First-principles data

| compound | symmetry | case | expt. | method | remark | result |
|---|---|---|---|---|---|---|
| Sc6O | P-31m | at 1.5 GPa | - | DFT-HSE06 | without LO-TO splitting | highest Γ-point phonon frequency 354 cm^-1 |
| ordered YScSe<sub>1.5</sub>S<sub>0.5</sub> | Pm, monoclinic | -1% biaxial strain in the (001) plane | - | DFT-r2SCAN | - | maximum distance from Y to its first-shell neighbors 2.959 Å; perpendicular strain ε<sub>⊥</sub> along the (001) normal 0.825 % |
| Ti<sub>2</sub>Se | P6<sub>3</sub>/mmc, hexagonal | on the lattice of Zr2Se | - | DFT-PBEsol | without LO-TO splitting | highest Γ-point phonon frequency 212 cm^-1 |
| Al<sub>3</sub>B<sub>3</sub>As<sub>4</sub>Sb<sub>2</sub> | P3m1, trigonal | +1.5% biaxial strain in the (0001) plane, other dimensions held | - | DFT-r2SCAN | - | minimum optical phonon frequency ω<sub>min</sub> at the Γ point (imaginary modes negative) 44.70 cm^-1 |
| ordered V<sub>2</sub>Ir<sub>3</sub>Al<sub>0.5</sub>In<sub>0.5</sub> | I4/mmm, tetragonal | - | - | DFT (LDA) | - | DOS near E<sub>F</sub> (about ±0.4 eV) 0.850 states/eV per atom |
| Ir<sub>3</sub>Ga<sub>2</sub>B | Pmm2, orthorhombic | - | - | DFT-r2SCAN | - | mean atomic volume 13 Å³ per atom |
| epsilon1-Cu<sub>3</sub>Ge | Pmmn, orthorhombic | -0.75% biaxial strain in the (001) plane | - | DFT-HSE06 | - | mean atomic volume 13 Å³ per atom |
| ordered Si<sub>0.25</sub>Ge<sub>0.75</sub>S<sub>1.5</sub>Se<sub>0.5</sub> | P1, triclinic | - | - | r²SCAN+D3(BJ) | - | effective mass of electrons 0.74 m₀ |
| Al2B2N2SbAs | Cm | - | - | r²SCAN+SOC | - | mean atomic volume 13 Å³ per atom |
| BeTe | P-3m1, trigonal | - | BeTe (F-43m): smallest direct gap 4.1 eV (298 K) | rev-vdW-DF2 | - | theoretical minimum direct energy gap 2.573 eV |
| cubic Cs₂KRhH₆ | #225 | - | - | DFT-PBEsol | - | bulk modulus B 24 GPa |
| hafnon (HfSiO<sub>4</sub>) | - | - | thermal conductivity 13.3 W/(m K) (polycrystal, 97.6% dense, 303 K, laser flash and hot disk), thermal conductivity 11 W/(m K) (polycrystal, 295 K) | DFT-PBEsol | - | minimum optical phonon frequency ω<sub>min</sub> at the Γ point (imaginary modes negative) 135.5 cm^-1; directionally averaged lattice thermal conductivity κ<sub>L</sub> at 300 K 19.42 W/m·K; phonon thermal conductivity κ<sub>ph</sub> in the plane normal to c at 300 K 18.70 W/m·K; lattice contribution to the c-axis thermal conductivity at 300 K 20.85 W/m·K; mean phonon thermal conductivity κ<sub>ph</sub> at 300 K, excluding phonon-isotope scattering 19.54 W/m·K |
| K<sub>2</sub>SF<sub>6</sub> | Fm-3m, cubic | - | - | WC | - | theoretical band gap E<sub>g</sub> 3.8 eV |
| VMoN | Imma | - | - | r²SCAN+SOC | - | DOS near E<sub>F</sub> (about ±0.2 eV) 0.459 states/eV per atom |
| ordered Mg<sub>0.8</sub>Zn<sub>0.2</sub>S<sub>0.6</sub>Se<sub>0.4</sub> | Cm, monoclinic | - | - | DFT-PBEsol | - | highest Γ-point phonon frequency of the simulation cell 355.6 cm^-1; mixing energy relative to Zn<sub>5</sub>S<sub>3</sub>Se<sub>2</sub> and Mg<sub>5</sub>S<sub>3</sub>Se<sub>2</sub> in the Cm structure 11.33 meV per atom |
| Ba<sub>4</sub>BiTe<sub>2</sub>Br | I4/mmm, tetragonal | - | - | GAM | - | minimum optical phonon frequency ω<sub>min</sub> at the Γ point (imaginary modes negative) 39.73 cm^-1 |